crystal; space group; system; method; remark; result; experiment
tetragonal Cr3MnAl2; P4mm; without spin polarization; r²SCAN; -; E_form 0.02 eV atom⁻¹; -
PtS; P42/m; -; HSE06; -; "computed E_g (direct) 1.39 eV; computed band gap with SOC 1.21 eV; ρ_calc 11.05 g/cm3; formation energy with respect to competing phases 53 meV/atom"; "PtS (P42/mmc): optical gap 0.8 eV (300 K, direct), density 10.04 g/cm³ (300 K); PtS (tetragonal, B17, P42/mmc): band gap 0.64 eV (polycrystal, thermal gap, p-type)"
rhombohedral PdCu6; R-3m; (10-17) surface; the study of adsorption in HSE06+D4 (starting from r2SCAN's structures); -; "HSE06-D4 E_ad of H -0.40 eV; CO adsorption energy (HSE06+D4) -1.41 eV; E_ads(H) − E_ads(CO) (HSE06+D4) 1.02 eV"; -
cubic Ba3Rh4Zn4; I-43m; (110) surface; r²SCAN; on (110), next to Ba, Rh and Zn; final-state energy for H2 dissociation onto adjacent sites (r2SCAN) -1.25 eV; -
Sc3Zr2In3; Immm; -; r²SCAN; -; "elastic shear modulus 44 GPa; elastic modulus (E) 112 GPa"; -
trigonal Ge2As2Se5; P-3m1; -; vdW-DF-cx; -; "ρ_calc 5.74 g/cm3; formation energy with respect to competing phases 5 meV/atom"; -
triclinic NaBa5Ir4O18; P1; -; r²SCAN; -; "elastic shear modulus 24 GPa; elastic modulus (E) 63 GPa"; -
Ti3V2Ge3; P63/mcm; -; r²SCAN; -; "elastic shear modulus 90 GPa; elastic modulus (E) 224 GPa"; -
rhombohedral Mn3SiC; R-3m; -; r²SCAN; -; "largest local moment 2.80 μ_B; μ_0M 0.00 T; magnitude of the spin polarisation P at the Fermi energy 0.00 %; ferromagnetic stabilization energy relative to the lowest competing magnetic order -116 meV per magnetic atom"; -
Sc3InS; Pnma; (013) surface; r2SCAN+rVV10; -; surface formation energy 1.46 J/m^2; -
Ti3Pt; Pm-3n; -; r²SCAN; -; E_form -0.69 eV atom⁻¹; -
tetragonal CuBe2GaSe4; I-4; -; HSE06; -; computed band-gap energy 2.53 eV; -
triclinic LaY17Ir6O36; P1; -; r2SCANh; -; total magnetic moment per atom 0.00 μB/atom; -
cubic V6CrGa; Pm-3; -; r²SCAN; -; "largest local moment 1.83 μ_B; μ_0M 0.02 T; magnitude of the spin polarisation P at the Fermi energy 19 %; ferromagnetic stabilization energy relative to the lowest competing magnetic order 81 meV per magnetic atom"; -
tetragonal Zr4CuSi; P4/mcc; -; r²SCAN; -; "elastic shear modulus 40 GPa; elastic modulus (E) 107 GPa"; -
Sn5V3O12F; P63/m; -; r²SCAN; -; computed band-gap energy 2.38 eV; -
hexagonal La10Sn3Bi3; P-62m; -; r2SCAN+rVV10; -; "largest local moment 0.42 μ_B; μ_0M 0.13 T; magnitude of the spin polarisation P at the Fermi energy 7 %; ferromagnetic stabilization energy relative to the lowest competing magnetic order 28 meV per magnetic atom"; -
monoclinic Ca2Fe7O11; C2/m; -; HSE06, on the structure from r2SCAN; -; ε_∞ 10.22; -
orthorhombic BaGe2O5; Cmce; (001) surface; the study of adsorption in HSE06+D4 (starting from r2SCAN's structures); -; OH adsorption energy (HSE06+D4) 2.69 eV; -
orthorhombic CsEuMo2O8; Pccm; -; r²SCAN; -; atomic volume 16.5 Å³ per atom; CsEuMo2O8 (P2/c): volume 16.34 Å³/atom (300 K, diffraction)
trigonal Ti6Ga2O; P-3m1; (10-11) surface; r²SCAN; -; electron work function 3.90 eV; -
orthorhombic RePt2; Immm; -; r²SCAN; -; "elastic shear modulus 158 GPa; elastic modulus (E) 409 GPa"; -
tetragonal Cu2SBr; I-42d; (211) surface; r2SCAN+rVV10; -; surface formation energy 0.55 J/m^2; -
monoclinic Lu8Y7GaO16(O2)8; Cm; -; r²SCAN; -; E_form -3.09 eV atom⁻¹; -
Ruddlesden–Popper Sr3Ti2O7; I4/mmm; (110) surface; r²SCAN; -; surface formation energy 1.08 J/m^2; -
Ba3(PO4)2; R-3m; -; r²SCAN; -; "elastic shear modulus 37 GPa; elastic modulus (E) 97 GPa"; -
tetragonal ordered Sr0.8Ca0.2O; I4/m; -; HSE06; -; total magnetic moment per atom 0.00 μB/atom; -
SrCa3O4; Pm-3m; -; a calculation of effective masses (r2SCAN on HSE06's structure, without spin-orbit coupling); -; "energy of the lowest opposite-spin conduction state above the conduction band minimum 0.00 eV; vertical energy gap from the conduction band edge to the next band up 0.00 eV; minimum VB1–VB2 splitting over states near the VBM 0.00 eV; hole effective mass in the lightest direction 1.26 mₑ; m_h* along the heaviest direction 1.26 mₑ; magnitude of the exchange splitting of the valence band edge 0.00 eV"; -
Cs3Tb2Br9; R-3c; (0001) surface; r2SCAN+rVV10; -; surface formation energy 0.24 J/m^2; -
orthorhombic Nb3W2B6; Cmmm; -; r²SCAN; -; atomic volume 10.4 Å³ per atom; -
tetragonal LaAgOS; P4/nmm; -; HSE06; -; computed band-gap energy 2.41 eV; -
hexagonal YRhSn; P-62m; -; r²SCAN; -; E_form -0.95 eV atom⁻¹; -